According to r2SCAN meta-GGA, Hf2VC3 (space group P-3m1) has a formation energy of -0.91 eV atom⁻¹. According to DFT (PBEsol), Hf2Ti2Ni4SiGe3 (space group Cm) has a formation energy of -0.78 eV atom⁻¹. As measured, Ti2N (P42/mnm) has a formation enthalpy of -397.4 kJ/mol (handbook value quoted as experimental). At the HSE06 hybrid DFT level, dititanium nitride (space group P-31m) (remark: doubtful: it includes the strain energy of another functional's geometry) shows a formation energy of -1.35 eV atom⁻¹. At the HSE06 hybrid DFT level, V3Au2 (space group I4/mmm) (remark: doubtful: it includes the strain energy of another functional's geometry) shows a formation energy of -0.08 eV atom⁻¹. According to PET-OMAD-S (machine-learned potential), Ti4IrAu (space group P4/mmm) (remark: doubtful: it relaxed to a cell whose proportions differ from the given one's by over 8%) has a formation energy of -0.53 eV atom⁻¹. At the DFT (PBEsol) level, TiNb3Co8Al4 (space group Pm-3m) shows a formation energy of -0.49 eV atom⁻¹. According to r²SCAN+D3(BJ)-ATM, Nb2VMo5 (space group I4/mmm) has a formation energy of -0.09 eV atom⁻¹. At the r²SCAN+rVV10 level, SrTe3 (space group P-421m) shows a formation energy of -0.94 eV atom⁻¹. At the optB88-vdW level, In3Ga5Al2P6As4 (space group C2) (remark: doubtful: it includes the strain energy of another functional's geometry) shows a formation energy of -0.36 eV atom⁻¹. At the r2SCAN meta-GGA level, NiTeO4 (space group Imma) (remark: not the ground state) shows a formation energy of -0.96 eV atom⁻¹. According to r2SCAN meta-GGA, PdNiAuIn2 (space group P3m1) has a formation energy of -0.25 eV atom⁻¹. According to r²SCAN+D3(BJ), a sheet of Hf2ZrTiSe8 (space group C2/m) (1 layer) has a formation energy of -1.39 eV atom⁻¹. At the DFT (PBEsol) level, Hf4CrN4 (space group I4/m) shows a formation energy of -1.50 eV atom⁻¹. According to HSE06 hybrid DFT, Al2B3As3Sb2 (space group Imm2) (remark: doubtful: it includes the strain energy of another functional's geometry) has a formation energy of 0.10 eV atom⁻¹. According to SCAN+rVV10, Mg2HgZnSe4 (space group I-42m) has a formation energy of -0.94 eV atom⁻¹. According to r²SCAN+rVV10, Pb3Sn2SeTe4 (space group Imm2) has a formation energy of -0.43 eV atom⁻¹. At the DFT (PBEsol) level, Hg2Zn3S4Se (space group I-4m2) shows a formation energy of -0.53 eV atom⁻¹. At the PET-OMat-S+D3(BJ) (machine-learned potential) level, Ba2CaCdTi2Se8 (space group Pm) shows a formation energy of -1.35 eV atom⁻¹. At the r2SCAN meta-GGA level, Cu6Ru6NbIr3 (space group P3m1) shows a formation energy of 0.08 eV atom⁻¹. At the mBEEF level, CrB-type YGe (remark: doubtful: it includes the strain energy of another functional's geometry) shows a formation energy of -0.94 eV atom⁻¹. At the DFT (PBEsol) level, Hf8Ni4AsP3 (space group Cm) shows a formation energy of -0.99 eV atom⁻¹. At the DFT (PBEsol) level, AgSn5Sb4 (space group I4/mmm) shows a formation energy of 0.02 eV atom⁻¹. At the rev-vdW-DF2 level, Hf2TiSe4Te2 (space group Cm) (remark: doubtful: it includes the strain energy of another functional's geometry) shows a formation energy of -1.10 eV atom⁻¹. At the HSE06 hybrid DFT level, Pd3Se4 (space group C2/m) shows a formation energy of -0.33 eV atom⁻¹. According to DFT (PBEsol), Zr5FeZn4 (space group P4/mmm) has a formation energy of -0.28 eV atom⁻¹. At the HSE06+D3(BJ) level, Nb2CSTe (space group P3m1) (remark: doubtful: it includes the strain energy of another functional's geometry) shows a formation energy of -0.89 eV atom⁻¹. According to GAM, WMo2O6 (space group P42/mnm) (remark: doubtful: it includes the strain energy of another functional's geometry) has a formation energy of -1.36 eV atom⁻¹. At the RPA@r²SCAN level, Ga3SiCN3 (space group Pm) shows a formation energy of -0.59 eV atom⁻¹. At the TPSS level, Ba2Sr4N3H3 (space group C2/m) (remark: doubtful: it includes the strain energy of another functional's geometry) shows a formation energy of -0.61 eV atom⁻¹. According to r2SCAN meta-GGA, Mg2La3Cd (space group Amm2) has a formation energy of -0.13 eV atom⁻¹. According to rev-vdW-DF2, In5Ga3S8 (space group Cm) has a formation energy of -0.64 eV atom⁻¹. According to r2SCAN meta-GGA, RuNi4Al5 (space group C2/m) has a formation energy of -0.69 eV atom⁻¹.